{"formula": "Zn3WN4", "sg": "Pmn21", "xc": "r2SCAN", "formation energy from the elements [eV atom⁻¹]": -0.4}
{"formula": "Pt2Bi3Sb", "sg": "P21", "case": "(20-1) surface", "xc": "r²SCAN+rVV10", "surface formation energy [J/m2]": 1.0}
{"formula": "Ge8Te7Se", "sg": "R3m, rhombohedral", "xc": "HSE06", "calculated energy gap [eV]": 0.6}
{"formula": "Cs3AuGe4", "sg": "Pmmn, orthorhombic", "xc": "r2SCAN", "cell volume per atom [Å^3/atom]": 37, "measured": "volume 35.69 Å³/atom (diffraction)"}
{"formula": "PuSb3", "sg": "C2/m", "xc": "r2SCAN", "theoretical density [g/cm³]": 9.30, "cohesive energy (E_coh) [eV atom⁻¹]": 3.16, "electronic density of states at the Fermi level N(EF) [per eV per atom]": 0.88}
{"formula": "Ga2Si2O7", "sg": "P21/c", "xc": "HSE06", "calculated lowest direct bandgap [eV]": 5.86, "bandgap calculated with spin–orbit coupling (SOC) [eV]": 5.83}
{"formula": "CaMg2P2", "sg": "P-3m1, trigonal", "xc": "r2SCAN", "shear modulus G [GPa]": 46, "tensile modulus [GPa]": 110}
{"formula": "LiNbO3-type MgSnO3", "xc": "r2SCAN", "shear modulus G [GPa]": 99, "tensile modulus [GPa]": 250}
{"formula": "CaGeTe2", "sg": "R-3m, rhombohedral", "xc": "r²SCAN+rVV10", "mass fraction released as Te in the first step [%]": 34.7}
{"formula": "Fe7Co", "sg": "Im-3m, cubic", "xc": "r2SCAN", "maximum on-site magnetic moment [μB]": 2.82, "magnetization [T]": 2.55, "absolute value of the spin polarization at EF [%]": 64, "energy of the lowest non-ferromagnetic order relative to the ferromagnetic state [meV per magnetic atom]": 181.1}
{"formula": "rutile NiF2", "sg": "P42/mnm", "xc": "r²SCAN+U", "formation energy from the elements [eV atom⁻¹]": -2.3, "measured": "formation enthalpy -651.5 kJ/mol (298 K)"}
{"formula": "ilmenite-type LiAsO3", "xc": "HSE06", "calculated energy gap [eV]": 5.8}
{"formula": "Ca3SbP", "sg": "Pm-3m, cubic", "xc": "AFQMC on cohesion (against r²SCAN)", "change in cohesive energy on going from DFT to auxiliary-field QMC [eV atom⁻¹]": -0.18}
{"formula": "rock-salt CsF", "sg": "Fm-3m", "case": "no spin", "xc": "r2SCAN", "formation energy from the elements [eV atom⁻¹]": -2.9, "measured": "CsF (Fm-3m): formation enthalpy -554.7 kJ/mol (298 K)"}
{"formula": "(1 1 2)-oriented SrAg2Ge2 surface", "sg": "I4/mmm, tetragonal", "xc": "r2SCAN", "E_vac − EF [eV]": 4.0}
{"formula": "CsBa2Al2F11", "sg": "I4/mmm, tetragonal", "xc": "GW (G₀W₀@HSE06)", "calculated energy gap [eV]": 12.3}